1. Ag3Cd2BiO6 (C2/m), (010) surface, 10.1 Å film: hybrid DFT (HSE06) computed E_gap 1.03 eV
2. RbK₂OsO₄ (I4̄m2, No. 119), (100) facet, 12.7 Å thin film: hybrid DFT (HSE06) computed E_gap 0.98 eV
3. SnTe (P6₃/mmc, No. 194): hybrid DFT (HSE06) computed E_gap 0.00 eV; vs measured: SnTe (Fm-3m): band gap = 0.2 eV
4. CrIr (P6̄m2, No. 187), (112̄0) facet, 6.6 Å thin film: r2SCAN+rVV10 computed E_gap 0.00 eV
5. ordered Cd₀.₄Zn₀.₆S (C2, No. 5), (100) facet, 4.4 Å thin film: DFT (r2SCAN) computed E_gap 1.75 eV
6. VPt₂S₄Te₂ (C2/m, No. 12), sheet, 1 monolayer: HSE06+D3(BJ) computed E_gap 0.00 eV
7. K3AgAu2As2 (C2/m): DFT (r2SCAN) computed E_gap 1.06 eV
8. YInSe₃ (P2₁/m, No. 11), (100) facet, 20.9 Å thin film: HSE12 computed E_gap 2.77 eV
9. Ba₂Ag₆In (P3̄m1, No. 164), (101̄0) facet, 10.9 Å thin film: DFT (PBEsol) computed E_gap 0.00 eV
10. Y₂PtIn, (110) film, ≈10-Å-thick layer with the outermost In substituted by Cd, indices in the ordered crystal's lattice basis: rev-vdW-DF2 computed E_gap 0.00 eV
11. NbRu₂NiAl₂ (Amm2, No. 38), (010) facet, 8.4 Å thin film: vdW-DF3-opt1 computed E_gap 0.00 eV
12. TaMo6 (R-3), (11-20) surface, 5.9 Å film: r2SCAN+SOC computed E_gap 0.00 eV
13. TiNb₅Ge₂ (Amm2, No. 38): hybrid DFT (HSE06) computed E_gap 0.00 eV
14. In₂GaP₂As (I4̄m2, No. 119): TPSS computed E_gap 0.53 eV
15. Ni₅Pt₃Si₄ (I4̄2m, No. 121): HSEsol computed E_gap 0.00 eV
16. MgPb₄S₄Se (Imm2, No. 44): mBEEF computed E_gap 0.87 eV
17. Mg₃Rh₂NiIn₃ (P6̄2m, No. 189), (101̄0) facet, 19.6 Å thin film: hybrid DFT (HSE06) computed E_gap 0.00 eV
18. HgAsP (P3m1): DFT-LDA computed E_gap 0.00 eV
19. TaSe4 (P4/mcc), (110) surface, 12.5 Å film: DFT (PBEsol) computed E_gap 0.00 eV
20. TaNb₈, (100) film, ~10 Å thick: hybrid DFT (HSE06) computed E_gap 0.00 eV
21. TaNb₆Mo₂ (C2/m, No. 12): WC computed E_gap 0.00 eV
22. ordered In₀.₅Ga₀.₅P (P3m1, No. 156): HSE06@PBE computed E_gap 1.35 eV; vs measured: In0.5Ga0.5P (phase not stated): band gap = 1.8 eV
23. Ba₂GeO₂Te₂ (P2₁/m, No. 11): HSE12s computed E_gap 1.46 eV
24. NaScGe2O6 (C2/c), (001) surface, 8.0 Å film: r2SCAN+D3(BJ)-ATM computed E_gap 2.38 eV
25. SrSiO₃ (Pm3̄m, No. 221): DFT-LDA computed E_gap 2.84 eV
26. Cr₃Si₄ (I4/mmm, No. 139), (110) facet, 10.7 Å thin film: DFT (r2SCAN) computed E_gap 0.00 eV
27. MgBeSe₂ (I4̄2d, No. 122), (110) facet, 4.0 Å thin film: DFT (PBEsol) computed E_gap 3.35 eV
28. Sc₅S₂ (C2/c, No. 15), (001) facet, 12.4 Å thin film: HSE12s computed E_gap 0.00 eV
29. TiVSn₂S₈ (P2/m, No. 10): TM computed E_gap 0.00 eV
30. alpha-CsReO4 (I41/amd), (001) surface, 7.3 Å film: DFT (PBEsol) computed E_gap 4.22 eV
31. RhNi₃Se₈ (P3̄m1, No. 164), sheet, 2-layer stack: r2SCAN+rVV10 computed E_gap 0.00 eV
32. HfTi2Al2 (P4/mbm), (100) surface, 14.7 Å film: mBEEF computed E_gap 0.00 eV